rock-salt RbF (Fm-3m)
functional: PBEsol, at 300 K with vibrations, on the crystal relaxed again in that
volume per atom: 23 Å³/atom
experiment: volume 22.43 Å³/atom (diffraction)

ilmenite-type cobalt titanate
functional: r²SCAN+D3
volume per atom: 10 Å³/atom
experiment: volume 10.27 Å³/atom (diffraction)